Calculated properties

Crystal	Symmetry	System	Functional	Atomic volume [A^3/atom]	observed
NbS2Br2	C2/m	-	HSE06+D3	22.9	-
HfNbB4 (hafnium niobium boride)	Immm	-	r2SCAN	9.5	-
HgPSSe2	P-1	-	rev-vdW-DF2	24.7	-
B1 OZn	-	-	PBEsol	9.7	OZn (P63mc): volume = 11.90 Å³/atom (298 K, diffraction)
Li2NiFeO4 (lithium nickel iron oxide)	P2/m	-	r2SCAN+U	8.8	-
BaAgCoF6 (barium silver cobalt fluoride)	R3	no spin	r2SCAN+U	13.8	-
Na2LiAlF6	R-3	-	r2SCAN	10.4	Na2LiAlF6 (P21/c): volume = 10.65 Å³/atom (diffraction)
CdIn2S4 (cadmium indium sulfide)	P-3m1	-	r2SCAN	25.3	CdIn2S4 (Fd-3m): volume = 22.48 Å³/atom (diffraction)
Na3Ba5Pt intermetallic	I4mm	-	r2SCAN	50.7	-
ScMgPtIn intermetallic	F-43m	-	PBEsol	17.9	-
elpasolite Br6Cs2NaSc	-	-	r2SCAN+rVV10	33.1	-
CCdFKO3	P-6m2	-	r2SCAN	13.9	volume = 14.44 Å³/atom (293 K, diffraction)
Cl2INa	R-3m	-	r2SCAN+rVV10	30.8	-
Li13Sn5	P-3m1	-	r2SCAN	18.0	volume = 18.20 Å³/atom (diffraction)
Cl6GaNS2	Imm2	-	r2SCAN+D4	30.7	-
BaLuBiS4 (barium lutetium bismuth sulfide)	Pnma	-	PBEsol	25.1	-
AuThN (gold thorium nitride)	I4/mmm	-	r2SCAN	20.9	-
K4BeP2	R-3m	-	HSE06	32.2	volume = 32.36 Å³/atom (diffraction)
Na2LiCu3Se3 (sodium lithium copper selenide)	Imm2	-	HSE06	18.3	-
MoTcRh2 intermetallic	P4/mmm	-	r2SCAN	14.2	-
PdPt3	Pm-3n	-	PBE	16.1	-
C4CaO4	C2/c	-	r2SCAN	12.4	-
BaPdHfS3 (barium palladium hafnium sulfide)	Cmcm	-	r2SCAN	21.5	-
BF4Na	I4_1/amd	-	r2SCAN+rVV10	11.0	BF4Na (Cmcm): volume = 12.11 Å³/atom (diffraction)
BCPSi	R3m	-	r2SCAN	11.0	-
YPt intermetallic	Pm-3m	-	r2SCAN	21.1	-
AsOYZn	P4/nmm	-	HSE06	17.3	-
KBaAs (potassium barium arsenide)	P6_3/mmc	-	r2SCAN+rVV10	32.8	-
K2RhInH6 (potassium rhodium indium hydride)	Fm-3m	-	r2SCAN	13.2	-
Fe3AlC (iron aluminum carbide)	R-3m	-	r2SCAN	11.1	-
NaAgF2 (sodium silver fluoride)	R-3m	-	r2SCAN	15.0	-
TlLa2F7 (thallium lanthanum fluoride)	Immm	-	r2SCAN	15.7	-